formula & space group & system & measured & functional & remark & result \\
\hline
In2Ga4SeS5 & - & Ge_Ga defect (site 1 of 4) in a sheet, on 1 of 12 sublattice sites & - & GGA-PBEsol & doubtful & vacuum work function 4.7 eV \\
TiVC2 & R-3m & - & - & PW91 & doubtful: it includes the strain energy of another functional's geometry & E_f -0.7 eV per atom \\
CoNi2B3 & C2/m, monoclinic & - & - & LDA & doubtful: it includes the strain energy of another functional's geometry & E_f -0.3 eV per atom \\
Sn3S2Se4 & Cm & - & - & PBE+D3(BJ) & - & mean atomic volume 24 Å3/atom \\
Fe2RhCo & Fm-3m, cubic & (110) surface plane, 8.2-Å-thick slab & - & GGA-PBEsol & - & net spin moment 2.2 Bohr magnetons per atom \\
Nb6BiSb & Pm-3 & - & - & AM05 & - & mean atomic volume 18 Å3/atom \\
LaRu2Al2B & P4/mmm, tetragonal & - & a = 4.21, c = 5.661 Å (295 K, diffraction) & r²SCAN & - & cell length a 4.214 Å; c-axis length 5.675 Å \\
LaPd2Ge2 & I4/mmm, tetragonal & (100) surface plane, 4.3-Å-thick slab & - & r²SCAN & - & vacuum work function 4.1 eV \\